Calculated properties

Hf₂TiVN₄ (Cmmm)
functional: RPBE
calculated E_gap: 0.0 eV

CoPt (Pm-3m)
functional: DFT-PBE
net magnetization: 1.2 μ_B/atom
experimental value: CoPt (tetragonal, P4/mmm): saturation moment per atom 1.18 μB

melilite-type Ba₂CdGe₂O₇, cell parameters taken from Ba₂ZnGe₂O₇
functional: PBE0@PBE
calculated E_gap: 5.6 eV

glaserite-type K₃NaSe₂O₈ (P3̄m1), [11̄00] axis strained uniaxially by -3%
functional: MACE-MPA-0 (machine-learned potential)
average volume per atom: 17 Å^3/atom
experimental value: unstrained K3NaSe2O8 (P-3m1): volume 16.29 Å³/atom (diffraction)

HfSnS₄ (Imma)
functional: DFT-r2SCAN
harmonic mean of the directional hole effective masses: 0.739 m_e

HfSi₃C₂Ge₂ (P3m1)
functional: DFT-r2SCAN
density of states within about 0.2 eV of the Fermi energy: 0.255 states/eV per atom

WMoS₆ (P4/mmm)
functional: revTPSS
remark: doubtful: it includes the strain energy of another functional's geometry
E_form: 0.1 eV per atom

CrSBr (Pmmn), uniaxial ε_[001] = +1.6%, ε⊥ = 0
functional: DFT (LDA)
largest on-site spin moment: 2.672 μB
strain energy Es: 0.396 meV/atom
uniaxial stress (tension positive): 0.367 GPa
experimental value: unstrained CrSBr (orthorhombic FeOCl-type, Pmmn): ordered moment 3.09 μB (for Cr, 1.8 K, neutron powder diffraction)

TaNb₂CN₂ (Immm), -1.5% biaxial strain parallel to (001)
functional: MACE-MPA-0 (machine-learned potential)
strain energy Es: 5.810 meV/atom
average in-plane stress (σxx + σyy)/2 (tensile > 0): -5.731 GPa

TaVO₅ (I4mm)
functional: DFT-PBE
average volume per atom: 17 Å^3/atom
experimental value: TaVO5 (Pnma): volume 16.19 Å³/atom (diffraction)

InGaS₂ (P6̄m2)
functional: GW (G0W0 from PBE)
calculated minimum direct band gap: 1.875 eV

willemite-II Si3N4 (I-43d), -1.5% biaxial strain in the (110) plane
functional: DFT-PBEsol
remark: doubtful
harmonic mean of the directional hole effective masses: 1.264 m_e

InGaAlP₃ (P3m1), -1% biaxial strain parallel to (0001)
functional: PET-OMat-S (machine-learned potential)
average volume per atom: 22 Å^3/atom

RbAlF4 (Pmmn)
functional: PW91
remark: doubtful: it includes the strain energy of another functional's geometry
E_form: -3.4 eV per atom

Rb₂Na₄Mn₂O₅ (P4₂/mnm)
functional: PBE+U
largest on-site spin moment: 4.360 μB

ZnTe (P6₃mc)
functional: MACE-MPA-0 (machine-learned potential)
average volume per atom: 30 Å^3/atom
experimental value: ZnTe (F-43m): volume 28.22 Å³/atom (diffraction)

Be₃MnCoZn₃ (P4̄m2)
functional: DFT-PBE
net magnetization: 0.3 μ_B/atom

Ni2In-type Mn₂Sn (P6₃/mmc), [11̄00] axis strained uniaxially by +1%
functional: DFT-PBE
remark: doubtful
average volume per atom: 16 Å^3/atom
experimental value: unstrained Mn2Sn (P63/mmc): volume 15.23 Å³/atom (diffraction)

Ba₂SrTi₃O₉ (Cmmm), [001] axis strained uniaxially by -2.25%
functional: DFT-PBE
average volume per atom: 13 Å^3/atom

TlInNP (R3m), at 1.5 GPa
functional: PET-MAD-S 1.6 (machine-learned potential)
average volume per atom: 21 Å^3/atom

WMo₃ (P2/m)
functional: PET-OMat-S (machine-learned potential)
B0: 259 GPa

Al4NPSb2 (R3m), at 1 GPa
functional: DFT-PBE
calculated E_gap: 0.0 eV

Ag2LiScCl6 (Fm-3m), at 1.5 GPa
functional: DFT-HSE06
calculated minimum direct band gap: 3.167 eV

Ir₂Pt₂GeSi₃ (Pm), +1% biaxial strain parallel to (001)
functional: DFT-PBE
density of states within about 0.2 eV of the Fermi energy: 0.156 states/eV per atom
strain energy Es: 2.876 meV/atom
average in-plane stress (σxx + σyy)/2 (tensile > 0): 3.037 GPa